DFT results

crystal	symmetry	method	result	experiment
cubic Laves phase YRh₂	-	vdW-DF3-opt2	a-axis lattice constant 7.486 Å	a = 7.488 Å (C15 Cu2Mg type)
Tl₄PbTe₃	No. 140	vdW-DF3-opt2	a-axis lattice constant 8.873 Å; c-axis lattice parameter 13.193 Å	a = 8.84, c = 13.06 Å (tetragonal)
delafossite CoPdO2	R-3m	revPBE+D3	a-axis lattice constant 2.829 Å; c-axis lattice parameter 17.809 Å	a = 2.83, c = 17.743 Å (delafossite)
ZrIrSn	No. 190	GGA-PBE	a-axis lattice constant 7.391 Å; c-axis lattice parameter 7.404 Å	a = 7.321, c = 7.322 Å (single crystal, single-crystal X-ray diffraction)